Simulation summary

Compound, Symmetry, System, lab value, Functional, Remark, Result
ZrHfO4, I-4m2, -, -, HSE06@PBE, -, calculated largest spacing between adjacent energy levels near the Fermi level 5.967 eV; calculated energy of the lowest unoccupied state relative to the highest occupied state 5.967 eV
In4GaP5, R3m, "(11-20) surface, 6.2 Å film", -, DFT (PBE), -, specific surface energy 0.6 J m-2
tetragonal Pd5InP, P4/mmm, "S replacing P (S(P)), sublattice concentration 1/4", -, MACE-MPA-0 (machine-learned potential), -, substitution energy 1.3 eV
cubic MgCuIn4S8, F-43m, -, -, PET-MAD-S 1.6 (machine-learned potential), -, formation energy per atom -0.8 eV per atom
monoclinic HfZrN2, C2/m, -, -, DFT (PBE), -, D(E) averaged from about 0.2 eV below to about 0.2 eV above E_F 0.297 states/eV per atom
Si2CO2, -, "Al replacing Si (Al(Si)) in a sheet, sublattice concentration 1/8", -, DFT (PBE), doubtful, electron work function 7.0 eV
trigonal WMo3SeTe7, P3m1, "neutral vacant Te site (Va(Te)) (site 1 of 7), calculated in a cell of 36 atoms", -, DFT (r2SCAN), -, total spin magnetic moment of the cell 2 Bohr magnetons; maximum spin magnetic moment on a single atom 0.618 Bohr magnetons
tetragonal Cs2CdF4(001) surface, I4/mmm, 14.9 Å slab, -, DFT (PBE), -, E_vac − E_CBM 1.5 eV
InNbO4, P2/c, "(001) surface, 10.3 Å film", -, MACE-MPA-0 (machine-learned potential), -, specific surface energy 1.1 J m-2
CuInSTe, R3m, "Ni substituting for Cu, 1 in 7", -, DFT (r2SCAN), -, substitution energy 0.2 eV
cubic Si4Ge3C, P-43m, -, -, GFN1-xTB (tight binding), -, D(E) averaged from about 0.4 eV below to about 0.4 eV above E_F 0.167 states/eV per atom; G_VRH 46.20 GPa; isotropic Young's modulus in the Voigt–Reuss–Hill (VRH) scheme 120.0 GPa; mixing energy relative to SiGe and SiC in the F-43m structure 138.3 meV per atom; VRH Poisson's ratio 0.299; Vickers hardness predicted by an empirical model 6.976 GPa
NiAs-type palladium antimonide(11-20) surface, -, 8.2 Å slab, -, DFT (PBEsol), -, mean NN distance 2.655 angstrom; distance between the top and bottom atomic planes of the slab 6.142 angstrom; minimum interatomic distance 2.609 angstrom
hexagonal magnesium sulfide, P6_3mc, -, -, DFT (PBEsol), -, lattice parameter along the a axis 4.001 angstrom; c lattice constant 26.01 angstrom
Ta2NbN3, P-62m, "(10-10) surface, 9.0 Å film", -, DFT (PBEsol), -, mean NN distance 2.031 angstrom; distance between the top and bottom atomic planes of the slab 8.066 angstrom; minimum interatomic distance 1.959 angstrom
WC-type molybdenum monocarbide(11-20) surface, -, 8.7 Å slab, -, DFT (LDA), -, D(E) averaged from about 0.2 eV below to about 0.2 eV above E_F 0.477 states/eV per atom
TiMoN, I41md, -, -, MACE-MPA-0 (machine-learned potential), -, C44 100.3 GPa; VRH Poisson's ratio 0.325; v_L (polycrystal) 7.069 km s⁻¹; isotropic aggregate V_S 3.598 km s⁻¹; θ_D from elastic constants 522.1 K
triclinic Si3GeN4O2, P1, -, -, HSE03, -, calculated VBM–CBM gap 5.4 eV
cubic indium nitride(110) surface, F-43m, 8.9 Å slab, -, DFT (PBE), -, specific surface energy 1.3 J m-2
rock-salt LuBi, Fm-3m, "Hf substituting for Lu, 6.25% Hf", -, DFT (PBEsol), -, D(E) averaged from about 0.4 eV below to about 0.4 eV above E_F 0.205 states/eV per atom
orthorhombic Sc4InN5(010) surface, Immm, 4.5 Å slab, -, DFT (r2SCAN), -, E_vac − E_VBM 4.0 eV
orthorhombic W3MoSi8(010) surface, Immm, 7.8 Å slab, -, DFT (PBEsol), -, D(E) averaged from about 0.2 eV below to about 0.2 eV above E_F 0.537 states/eV per atom
monoclinic gallium oxide(100) surface, -, 5.9 Å slab, -, DFT (LDA), -, mean NN distance 1.850 angstrom; distance between the top and bottom atomic planes of the slab 4.051 angstrom; minimum interatomic distance 1.836 angstrom
CdSnO3, C2/m, "(100) surface, 17.4 Å film", bulk CdSnO3 (Pnma): band gap = 3.0 eV (powder), DFT (r2SCAN), -, calculated VBM–CBM gap 1.1 eV
9R lithium, -, "substitutional Cd dopant (Cd(Li)) (site 1 of 2), sublattice concentration 1/48", -, DFT (PBE), -, substitution energy -0.8 eV
HfSSe, -, "I replacing S (I(S)) in a sheet, I doping level: 25%", -, DFT (r2SCAN), doubtful, electron work function 4.4 eV
trigonal TaNbC2, P3m1, "Mo replacing Ta (Mo(Ta)), sublattice concentration 1/9", -, DFT (PBEsol), -, D(E) averaged from about 0.4 eV below to about 0.4 eV above E_F 0.717 states/eV per atom
rhombohedral RuPdSi4, R-3m, -, -, DFT (PBE), -, lattice parameter along the a axis 4.029 angstrom; c lattice constant 20.09 angstrom
trigonal InGaAlP3(11-20) surface, P3m1, 4.0 Å slab, -, PBE+D3, -, E_vac − E_VBM 5.7 eV
rhombohedral Cd2Al4Se7S, R3m, -, -, PET-MAD-S 1.6 (machine-learned potential), -, isotropic aggregate V_S 2.434 km s⁻¹; θ_D from elastic constants 288.1 K
monoclinic SnSi5C3Ge3, Cm, "P replacing Ge (P(Ge)) (site 2 of 3), P doping level: 8.33%", -, DFT (r2SCAN), -, lattice parameter along the a axis 18.79 angstrom; b-axis length 3.547 angstrom; c lattice constant 6.174 angstrom; avg. dopant–NN distance (4 neighbors) 2.353 angstrom; ΔV_atom/V_atom -0.294 %
rhombohedral TaTi4C5, R-3m, -, -, PET-MAD-S 1.6 (machine-learned potential), -, formation energy per atom -1.0 eV per atom
rhombohedral SnGeSeTe(11-20) surface, R3m, 6.4 Å slab, -, DFT (PBE), -, mean NN distance 2.664 angstrom; distance between the top and bottom atomic planes of the slab 4.257 angstrom; minimum interatomic distance 2.562 angstrom